Computed values

[r²SCAN] Sc₃As₂Se (space group P6₃/mmc): a-axis length = 3.868 Å, c = 19.15 Å, D_calc = 4.867 g/cm³, mean NN distance = 2.706 Å, minimum first-shell distance around Se = 2.839 Å, maximum first-shell bond length around selenium = 2.839 Å
[HSE06] SrAsH (space group R3m), +0.75% biaxial strain in the (0001) plane: volume = 23 Å³/atom
[GGA-PBEsol] Rh5Co (space group P4/mmm), -2% uniaxial strain along [001]: volume = 13 Å³/atom
[vdW-DF-cx] InAgIrMg (space group P4̄2m): DOS near E_F (about ±0.4 eV) = 0.358 states/eV per atom
[PET-OMat-S (machine-learned potential)] SnFe₅ (space group P3̄m1), -3% biaxial strain in the (0001) plane: volume = 12 Å³/atom
[r²SCAN] Sb₂O₅ (space group C2/c): a-axis length = 12.69 Å, lattice constant b = 4.802 Å, c = 5.451 Å, D_calc = 6.662 g/cm³, mean NN distance = 1.946 Å, conventional unit-cell parameter β = 103.8 deg [measured: a = 12.65, b = 4.78, c = 5.42 Å (powder, X-ray diffraction, on the paper's own axes), density 6.7 g/cm³]
[HSE06] Cu₃V (space group P4/mmm): formation enthalpy = 0.1 eV per atom
[r²SCAN] Cs2Rh2NiS4 (space group Cmme), -1.6% biaxial strain in the (001) plane: strain energy E_s = 2.902 meV/atom, average of the two in-plane principal stresses (tension taken as positive) = -1.052 GPa
[HISS+SOC] WCuS₄ (space group P2/c), at 6 GPa: volume = 17 Å³/atom
[r2SCAN+rVV10] Mg₃IrTa₄ (space group Pmmm), on the lattice of Ta4IrZn3: DOS near E_F (about ±0.2 eV) = 0.486 states/eV per atom
[rVV10] C₁₀H₁₈Br₂N₄S₂Sn (space group P1̄), at 0.5 GPa: computed bandgap = 3.2 eV
[HSE06] Al₃Fe₄Mn (space group P4/mmm), -2% uniaxial strain along [001]: computed bandgap = 0.0 eV